As measured, unstrained CuCl (P63mc) has a volume of 21.25 Å³/atom (diffraction). PET-OMat-S (machine-learned potential) predicts that wurtzite copper(I) chloride (+3% (0001) biaxial strain) has a V/N of 20 Å³ per atom.

DFT (PBEsol) gives tetragonal IrFe2Pt (space group P4/mmm) a V/N of 13 Å³ per atom.